C8H4O6U (C2/c): calculated and measured properties

### Volume
| source | value | notes |
|---|---|---|
| r2SCAN+rVV10 | 11.37 Å³/atom | calculated |
| expt. | 11.80 Å³/atom | 293 K, diffraction |